Calculated properties

Crystal	Space group	Case	Method	Remark	Result	observed
Th4CN3	Pm-3m, no. 221	-	HSEsol	-	crystallographic density D_x 11.77 g cm⁻³; E_compound − E_competing phases 8 meV/atom	-
MgTiTa2Mo2O12 (010)	Cmmm, no. 65	-	r²SCAN+rVV10	-	surface formation energy 1.10 J m⁻²	-
SmDyAl2O6 (samarium dysprosium aluminum oxide)	Pmn21, no. 31	(010)-oriented surface	r2SCAN	4f levels left out	ionization potential (IP) 6.37 eV	-
alpha-As4S4 (20-1)	-	-	r²SCAN+rVV10	-	surface formation energy 0.20 J m⁻²	-
LaTi6N9	P-31m	-	r2SCAN	-	V/N 12.3 Å3/atom	-
intermetallic Pt9Al	P-1, no. 2	-	r2SCAN	-	enthalpy of formation -0.28 eV/atom	-
AuVO4 (gold vanadium oxide)	C2/c, no. 15	-	r2SCAN	-	V/N 15.5 Å3/atom	-
GaTaTe	P4/nmm	-	r2SCAN	-	bulk modulus 47 GPa	-
1T-HfS2	-	-	DD-RSH-CAM with spin-orbit coupling	-	calculated E_g 2.07 eV	band gap 1.99 eV (1T, CdI2-type, 300 K, optical absorption)
TiNi6Pt4ZnAl8	P4mm	-	r2SCAN	-	bulk modulus 183 GPa	-
Cu3Pb	P4/nmm	-	r2SCAN	-	net magnetic moment μ 0.00 μB per atom	-
BeAl2B2 (beryllium aluminum boride)	Cmmm, no. 65	-	r2SCAN	-	V/N 9.7 Å3/atom	-
chalcopyrite CuAlS2	-	-	r²SCAN+rVV10	-	V/N 18.2 Å3/atom	volume 18.57 Å³/atom (diffraction)
Ta33Ni7Si8 (tantalum nickel silicide)	I422, no. 97	-	r2SCAN	-	net magnetic moment μ 0.00 μB per atom	-
RhIrP	P4/nmm	(210) surface	r2SCAN	-	surface formation energy 2.15 J m⁻²	-
Li2CdSiSe4	P-421m, no. 113	-	r²SCAN's bands and phonons, by Fröhlich's formula	-	Fröhlich polaron coupling constant for the carrier type with stronger coupling, using phonons from r2SCAN 1.8	-